Calculated properties

| Formula | Symmetry | System | measured | Functional | Remark | CBM depth below vacuum [eV] |
|---|---|---|---|---|---|---|
| CsAlSe2(001) surface | C2/c, no. 15 | film thickness 11.1 Å | - | DFT-PBEsol | - | 2.71 |
| Sc4C2SSe | P-6m2 | (11-20) surface, 8.6 Å film | - | DFT-HSE06 | - | 3.63 |
| In2Ga4Te5Se | - | 2D slab | - | DFT-PBEsol | doubtful | 3.63 |
| Li2HfCl6 | - | S substituting for Cl in a sheet, 1 in 24 | - | DFT-PBEsol | - | 6.57 |
| SrCoTeO5 | C2/c | (110) surface, 10.4 Å film | - | r2SCAN+rVV10 | - | 3.25 |
| Sr2SbBr(101) surface | I4_1/amd, no. 141 | film thickness 17.5 Å | - | r2SCAN+D4+SOC | - | 1.55 |
| Al2BAs3 | Imm2 | (010) surface, 17.1 Å film | - | LAK | - | 3.88 |
| HgZn4Te5 | Imm2 | (010) surface, 10.9 Å film | - | DFT-PBEsol | - | 3.80 |
| MgHgS2(010) surface | Cm, no. 8 | film thickness 10.3 Å | - | SCAN+rVV10 | - | 4.28 |
| MgZrN2(110) surface | I4_1/amd, no. 141 | film thickness 4.7 Å | - | r2SCAN+rVV10 | - | 3.38 |
| LuH2Br | R-3m, no. 166 | 2D slab, 1L nanosheet | - | rVV10 | - | 3.28 |
| MgZn2SSe2(11-20) surface | P3m1, no. 156 | film thickness 8.0 Å | - | DFT-r2SCAN | - | 3.35 |
| K2CdSnS4(001) surface | I-42m, no. 121 | film thickness 10.1 Å | - | DFT-HSE06 | - | 5.30 |
| KBr3 | P-1 | (001) surface, 14.0 Å film | - | DFT-r2SCAN | - | 4.26 |
| Cs3CoH6(110) surface | Fm-3m, no. 225 | film thickness 12.4 Å | - | MS-B86bl | - | 0.92 |
| Ga3Al2As3Sb2 | Cm | (010) surface, 4.1 Å film | - | DFT-r2SCAN | - | 3.60 |
| K2NaGaAs2 | - | film, in (010) orientation,, t ≈ 7 Å, outermost K atoms replaced with Rb | - | HISS | - | 0.93 |
| KBaSb(110) surface | F-43m, no. 216 | film thickness 17.3 Å | - | DFT-HSE06 | - | 2.01 |
| PbBiO2Cl | Cmcm | (110) surface, 20.4 Å film | - | HSEsol | - | 2.90 |
| ZrSe2 | R-3m, no. 166 | 2D slab, layer count 3 | ZrSe2 (P-3m1): electron affinity = 5.02 eV ((001) face, photoemission threshold minus known band gap) | HSE06+D3 | - | 5.13 |
| LaCrOSe2(010) surface | C2/m, no. 12 | film thickness 3.9 Å | - | DFT-HSE06 | doubtful | 4.94 |
| LiAlSe2(010) surface | Pna2_1, no. 33 | film thickness 16.5 Å | - | HSEsol | - | 2.97 |
| ZnBi2F12 | P-1, no. 2 | 2D slab, 1L nanosheet | - | HSE06+D3(BJ) | - | 7.58 |
| Sr2Sn(001) surface | Pnma, no. 62 | film thickness 5.0 Å | - | DFT-HSE06 | - | 1.80 |
| ZnWO4(010) surface | P2_1/c, no. 14 | film thickness 11.7 Å | - | DFT-HSE06 | - | 4.49 |
| NaHClBr(010) surface | Cm, no. 8 | film thickness 6.6 Å | - | PBEsol+D3(BJ) | - | 1.95 |
| ZnSnF6(10-10) surface | R-3, no. 148 | film thickness 6.0 Å | - | BEEF-vdW | - | 6.44 |
| IrAsTe(100) surface | P2_1/c, no. 14 | film thickness 12.4 Å | - | DFT-HSE06 | - | 4.21 |
| Pb5S2Se3(001) surface | Immm, no. 71 | film thickness 10.6 Å | - | HSEsol | - | 4.27 |
| Al2AsSb(010) surface | Pmc2_1, no. 26 | film thickness 14.4 Å | - | HISS | - | 3.90 |
| Mg2AgGaSe4(100) surface | I-42m, no. 121 | film thickness 8.9 Å | - | mBEEF | - | 4.76 |
| GaTaO4(110) surface | C2/m, no. 12 | film thickness 10.8 Å | - | DFT-PBEsol | - | 3.36 |